{"formula": "ordered Mg0.75Zn0.25O", "sg": "R-3m", "case": "uniaxial [0001] strain of -1%", "xc": "DFT-PBEsol", "mean atomic volume [Å³/atom]": 9.4}
{"formula": "AuGaLaZn2", "sg": "F222", "xc": "DFT-r2SCAN", "mean atomic volume [Å³/atom]": 20.1}
{"formula": "PdPt2TeS5", "sg": "Cm", "xc": "SCAN+rVV10", "mean atomic volume [Å³/atom]": 19.6}
{"formula": "AuPd", "sg": "C2/m", "xc": "DFT-HSE06", "mean atomic volume [Å³/atom]": 16.2}
{"formula": "Nb2Zn", "sg": "I4/mmm", "xc": "DFT-PBEsol", "mean atomic volume [Å³/atom]": 16.4}
{"formula": "As2Ca2GaIn", "sg": "P4mm", "case": "at p = 3 GPa", "xc": "DFT-HSE06", "mean atomic volume [Å³/atom]": 24.6}
{"formula": "CdInSSb", "sg": "Cm", "xc": "MACE-MPA-0 (machine-learned potential)", "mean atomic volume [Å³/atom]": 31.2}
{"formula": "Ta2V3", "sg": "Fmmm", "xc": "r²SCAN+SOC", "mean atomic volume [Å³/atom]": 15.3}
{"formula": "Hg3In2Y6Zn", "sg": "I4mm", "xc": "DFT-r2SCAN", "mean atomic volume [Å³/atom]": 25.4}
{"formula": "BaLaZn2Sn2", "sg": "P-3m1", "xc": "DFT-PBEsol", "mean atomic volume [Å³/atom]": 27.8}
{"formula": "wurtzite CdS", "sg": "P63mc", "case": "-1% uniaxial strain along [0001]", "xc": "r²SCAN+D3(BJ)-ATM", "mean atomic volume [Å³/atom]": 25.0, "measured": "unstrained CdS (P63mc): volume 25.12 Å³/atom (diffraction)"}
{"formula": "Mo2S3Se", "sg": "Imm2", "xc": "DFT-r2SCAN", "mean atomic volume [Å³/atom]": 19.1}